First-principles data

BaTaO$_3$ [P4/mmm, tetragonal] by DFT-HSE06 => E$_f$ -2.92 eV atom⁻¹
Sc4HfTiIr6 [C2/m] by PBEsol+DMFT => computed electronic band gap 0.00 eV
Li$_5$NBr$_2$ [Immm, orthorhombic], shear strain of +2.25% between the [010] and [100] directions by PET-OMat-S (machine-learned potential) (remark: without LO-TO splitting) => highest phonon wavenumber at q = 0 (without LO–TO splitting) 642 cm-1
KBiO$_2$ [C2/c, monoclinic], (010) in-plane biaxial strain of +1% by DFT-HSE06 => computed lowest direct band-gap energy E$_{dir}$ 2.702 eV
Hf$_4$Ru [I4/m, tetragonal], pressurized to 6 GPa by DFT-PBEsol (remark: without LO-TO splitting) => highest phonon wavenumber at q = 0 (without LO–TO splitting) 177 cm-1
TiWRhGa [Imm2, orthorhombic] by PBEsol+DMFT => highest long-lived on-site d-electron moment in the paramagnetic (PM) phase 0.144 μ_B, maximum instantaneous local moment of a d shell 1.533 μ_B, ratio of the quasiparticle effective mass to the band mass 1.062
Zr$_4$AuGaN$_2$ [P$\bar{6}$m2, hexagonal] by MACE-MPA-0 (machine-learned potential) => min. optical phonon freq. at Γ (imag. as negative) 62.21 cm-1
HgZn$_3$S$_3$Se [R3m, rhombohedral] by DFT-HSE06 => volume per atom 22.2 Å³ per atom
CdPbSe$_2$ [Pmc2$_1$, orthorhombic] by SG4 => static dielectric constant 14.7
In$_2$AuSn$_2$ [P3m1, trigonal] by DFT-r2SCAN => ab-plane electron-phonon resistivity at 300 K 19.15 uOhm cm, phonon-limited electrical resistivity ρ$_c$ at 300 K 21.00 uOhm cm, total EPC strength λ 0.812, 300 K electron mean free path 6.274 nm
SrMgAsH [P3m1, trigonal] by GW (G₀W₀@HSE06) => computed lowest direct band-gap energy E$_{dir}$ 3.559 eV
Y$_6$Pd$_2$LiAg$_3$ [I4mm, tetragonal] by SCAN => density of states N(E) averaged over approximately E$_F$ ± 0.4 eV 0.664 states/eV per atom
MgMoRh$_2$ [P4/mmm, tetragonal] by DFT (LDA) => volume per atom 14.2 Å³ per atom
Nb$_2$Mo$_3$ [R$\bar{3}$m, rhombohedral] by PET-OMAD-S (machine-learned potential) => volume per atom 16.1 Å³ per atom
NaCaAt$_3$ [P6$_3$/mmc, hexagonal] by LAK => volume per atom 49.3 Å³ per atom
WAuSe4 [P2/m], on the lattice of CrAuSe4 by DFT-HSE06 => computed electronic band gap 0.00 eV
Ca$_2$YSe$_3$ [C2/m, monoclinic] by PET-OMAD-S (machine-learned potential) => max. Γ phonon freq. (computed cell) 242.9 cm-1
MnFePt$_4$Ni$_4$ [P2/m, monoclinic] by DFT-r2SCAN (remark: not the ground state) => volume per atom 13.3 Å³ per atom
WRh$_2$Cu [I4/mmm, tetragonal] by MACE-MPA-0 (machine-learned potential) => volume per atom 14.0 Å³ per atom
MgZr$_2$Sn [I4/mmm, tetragonal] by DFT-HSE06 => bulk modulus B$_0$ 94 GPa
Fe3Ni2 [I4/mmm] by SOGGA => net magnetization 1.72 μB/atom [experiment: Fe0.6Ni0.4 (alloy, Fm-3m): saturation moment per atom 1.673 μB (5 K, SQUID magnetometry)]
Ba2Se3 [Cmc21] by SevenNet-l3i5 (machine-learned potential) => volume per atom 33.8 Å³ per atom
NiAu$_3$ [C2/m, monoclinic] by PET-OMat-S (machine-learned potential) => volume per atom 16.3 Å³ per atom
Mg2BiSbO6 [R-3] by r²SCAN+D3(BJ) => min. optical phonon freq. at Γ (imag. as negative) 102.2 cm-1, mean high-frequency relative permittivity 4.145, n$_∞$ (orientational average) 2.036, extraordinary minus ordinary refractive index 0.182
stannic sulfide (SnS$_2$) [P4$_2$/nmc, tetragonal] by r²SCAN-L => computed electronic band gap 1.26 eV [experiment: SnS2 (P-3m1): band gap 2.1 eV (n-type)]
VOsPt$_2$ [P4/mmm, tetragonal] by PET-OMat-S (machine-learned potential) => bulk modulus B$_0$ 271 GPa
LaGaSi [C2/m, monoclinic] by DFT (LDA) => density of states N(E) averaged over approximately E$_F$ ± 0.2 eV 0.375 states/eV per atom
PdSnS$_2$ [R$\bar{3}$m, rhombohedral] by DFT-HSE06 => density of states N(E) averaged over approximately E$_F$ ± 0.2 eV 0.424 states/eV per atom, average electron speed at the Fermi level 6.482 10⁵ m/s
Na$_2$LiInBr$_2$Cl$_4$ [P1, triclinic], ε_[100] = +1.6%, uniaxial by DFT-HSE06 => computed electronic band gap 4.62 eV
HfVZn [P4/nmm, tetragonal] by r²SCAN-L (remark: doubtful: it includes the strain energy of another functional's geometry) => E$_f$ -0.02 eV atom⁻¹
MgGa$_2$Te$_4$ [I$\bar{4}$, tetragonal] by SevenNet-0 (machine-learned potential) => E$_f$ -0.52 eV atom⁻¹
CuCo$_5$ [P$\bar{6}$2m, hexagonal] by DFT-r2SCAN => density of states N(E) averaged over approximately E$_F$ ± 0.2 eV 0.650 states/eV per atom, spin polarization near E$_F$ -60.53 %, shear modulus (VRH average) 85.17 GPa, modulus of elasticity (Hill average) 225.6 GPa, single-crystal elastic constant C11 330.3 GPa, single-crystal elastic constant C12 195.5 GPa